Simulation summary

Br2 Cu1 Li1 (#123) | SevenNet-l3i5 (machine-learned potential) | bulk modulus: 36 GPa
Ga1 In3 Te4 (#156) | PET-OMAD-S+D3(BJ) (machine-learned potential) | bulk modulus: 31 GPa
Cr1 N3 Nb1 V1 (#190) | PET-OMat-S (machine-learned potential) | bulk modulus: 282 GPa
Br3 Cl3 Cs1 Pt1 Rb1 (#160) | PET-MAD-S 1.6 (machine-learned potential) | bulk modulus: 12 GPa
Hf (Fm-3m) | optB88-vdW | bulk modulus: 112 GPa; vs measured: Hf (P63/mmc): bulk modulus 109 GPa (300 K)
B2 AlRh, on the lattice of FeRh | PBEsol | bulk modulus: 216 GPa
zinc chromite (ZnCr2O4) (#141) | rigid-ion Morse (force field) (remark: doubtful) | bulk modulus: 197 GPa; vs measured: ZnCr2O4 (spinel, Fd-3m): bulk modulus 183.1 GPa
Ac2 Pb1 Zn1 (#225) | PBEsol | bulk modulus: 47 GPa
CoPt3Ni2 (P2/m) | EAM (force field) | bulk modulus: 220 GPa
As1 Cu4 Mg4 P3 (#215) | MACE-MPA-0 (machine-learned potential) | bulk modulus: 78 GPa
Cd1 Hg1 Se1 Te1 (#156) | MACE-MPA-0 (machine-learned potential) | bulk modulus: 36 GPa
Co1 Mn1 Pd1 Pt1 (#47) | PET-OMat-S (machine-learned potential) (remark: not the ground state) | bulk modulus: 139 GPa